First-principles data

stibnite Sb2S3 by r2SCAN+D3(BJ) => V/N 24.5 A^3/atom; vs expt.: volume = 24.37 Å³/atom (diffraction)
Cu2HfAs2 (space group P-3m1), S replacing As (S(As)), on 1 of 18 sublattice sites by hybrid DFT (HSE06) => electronic DOS in a window of about ±0.4 eV centered on the Fermi energy 0.164 states/eV per atom
In4AlP2Sb3(010) slab (space group Cm), slab thickness = 6.5 Å by hybrid DFT (HSE06) => ionisation energy 5.25 eV
Cu4InSb (space group F-43m), neutral Sb-on-Cu antisite (Sb(Cu)), supercell size: 24 atoms by DFT (r2SCAN) => average displacement of first-nearest-neighbor atoms away from the defect site 0.088 Å, max. displacement of host atoms 0.238 Å
MgYAl4 (space group Immm) by PET-OMAD-S (machine-learned potential) => softest optical mode frequency at q = 0 (negative if unstable) 34.40 cm^-1
BaFeO6I (space group P312) by B1WC (remark: not the ground state) => calculated largest spacing between adjacent energy levels near the Fermi level 2.405 eV, calculated highest occupied to lowest unoccupied eigenvalue gap 2.405 eV, maximum local spin moment 4.128 μ_B
FrCdCl3 (space group Pm-3m), neutral Fr vacancy (V(Fr)), supercell size: 40 atoms by hybrid DFT (HSE06) => calculated largest spacing between adjacent energy levels near the Fermi level 2.918 eV, calculated highest occupied to lowest unoccupied eigenvalue gap 0.000 eV, maximum local spin moment 0.041 μ_B
Pd2AuZn3 (space group P4/mmm), neutral Pd-on-Au antisite (Pd(Au)), supercell size: 24 atoms by r2SCAN-L => electronic DOS in a window of about ±0.4 eV centered on the Fermi energy 0.304 states/eV per atom
Mg2ZrFeRh4 (space group P4/mmm), Sn substituting for Mg (site 1 of 2), 1 in 8 by DFT (r2SCAN) => electronic DOS in a window of about ±0.4 eV centered on the Fermi energy 0.260 states/eV per atom, spin polarization ratio near the Fermi energy -8.31 %, cell spin magnetic moment 17.98 μ_B, maximum local spin moment 3.533 μ_B
PdAu6Sn (space group P-6m2), neutral Pd-on-Au antisite (site 2 of 2), 24-atom cell by DFT (r2SCAN) => average displacement of first-nearest-neighbor atoms away from the defect site -0.023 Å, max. displacement of host atoms 0.101 Å
TaMo3 (space group P4/nmm), (100) surface, 9.5 Å film by DFT (r2SCAN) => avg. NN distance r_NN 2.617 Å, z_max − z_min of the slab's atomic positions 7.994 Å, min. internuclear distance 2.499 Å
Ba2Ru7O18 (space group P-1), Sn replacing Ru (Sn(Ru)) (site 4 of 4), on 1 of 7 sublattice sites by r2SCAN+D3(BJ)-ATM (remark: doubtful: the cells may be in different spin or electronic states, so their differences needn't come from the stated change) => spin polarization ratio near the Fermi energy -26.38 %, cell spin magnetic moment 4.03 μ_B
β-BeO, Fe replacing Be (Fe(Be)), on 1 of 16 sublattice sites by TPSS => cell spin magnetic moment 4 μ_B, maximum local spin moment 3.440 μ_B
Sr4Mg3Zn2(110) slab (space group C2/m), slab thickness = 12.8 Å by DFT (r2SCAN) => avg. NN distance r_NN 3.051 Å, z_max − z_min of the slab's atomic positions 12.35 Å, min. internuclear distance 2.752 Å
MgGa2SnN4 (space group I-42m) by DD-PBE0 => calculated largest spacing between adjacent energy levels near the Fermi level 2.383 eV, calculated highest occupied to lowest unoccupied eigenvalue gap 2.383 eV
YScSb2, slab model of the (001) surface, ~8 Å slab cut parallel to {110} of the cubic parent structure, with Bi occupying the outermost Sb sites by DFT (PBEsol) => electronic DOS in a window of about ±0.2 eV centered on the Fermi energy 0.412 states/eV per atom
Ta3V2N5 (space group P-6m2) by hybrid DFT (HSE06) => electronic DOS in a window of about ±0.4 eV centered on the Fermi energy 0.045 states/eV per atom
Cd4ZnSTe4(11-20) slab (space group R3m), slab thickness = 6.6 Å by DFT-LDA => electron affinity χ 3.91 eV
MgHgTe2 (space group P3m1), Ag replacing Mg (Ag(Mg)), on 1 of 9 sublattice sites by r2SCAN-L (remark: doubtful: it includes the strain energy of another functional's geometry) => ΔE_sub 2.37 eV
RuPt2CuAl2 (space group P-4m2), neutral Al vacancy (site 2 of 2), 24-atom cell, from the pure elements by DFT-LDA (remark: doubtful: it includes the strain energy of another functional's geometry) => defect formation energy 3.83 eV
Sc2SbS (space group R3m) by DFT (r2SCAN) => V/N 21.4 A^3/atom
CsKSr2STe2 (space group Cm) by DFT (r2SCAN) => volumetric mass density 3.715 g cm⁻³, avg. NN distance r_NN 3.098 Å, lattice parameter a 16.43 Å, b lattice parameter 5.290 Å, c 7.090 Å, β (conventional cell) 113.0 degrees
Cu2HgGeS3Te (space group Cm) by DFT (PBEsol) => ΔH_f -0.25 eV per atom
Ta4Nb2C3 (space group P31m), neutral Ta vacancy (V(Ta)) (site 1 of 2), supercell size: 27 atoms by DFT (PBEsol) => electronic DOS in a window of about ±0.4 eV centered on the Fermi energy 0.504 states/eV per atom
Cs3H2F (space group I4/mmm), Cl substituting for F, 1 in 5 by DFT (r2SCAN) => lattice parameter a 4.461 Å, c 18.94 Å, mean distance between the dopant and its 6 nearest neighbours 3.387 Å, ΔV_atom/V_atom 4.422 %
ZrTi3Ni4Ge4 (space group P-43m) by DFT (PBEsol) => CBM effective mass 0.83 m₀
Pd2Si (space group P31m) by AM05 => electronic DOS in a window of about ±0.4 eV centered on the Fermi energy 0.229 states/eV per atom
Sr2ZnIn2 (space group C2/m), Ga replacing Zn (Ga(Zn)), on 1 of 6 sublattice sites by vdW-DF3-opt1 => electronic DOS in a window of about ±0.4 eV centered on the Fermi energy 0.653 states/eV per atom
Ba3NiN2O (space group P4/mmm), P replacing N (P(N)), on 1 of 8 sublattice sites by v2-sregTM => cell spin magnetic moment 7.954 μ_B, maximum local spin moment 0.999 μ_B
TaNbW2C3 (space group R3m), Si substituting for C (site 3 of 3), 1 in 12 by hybrid DFT (HSE06) => ΔE_sub 3.17 eV
Cr3GaHfSe8 (space group R3m) by N12-SX => calculated largest spacing between adjacent energy levels near the Fermi level 0.515 eV, calculated highest occupied to lowest unoccupied eigenvalue gap 0.515 eV, maximum local spin moment 2.851 μ_B
Sr3Rh2Cu (space group R-3c), neutral Sr vacancy, 24-atom cell, from the pure elements by hybrid DFT (HSE06) (remark: doubtful: it includes the strain energy of another functional's geometry) => defect formation energy 1.90 eV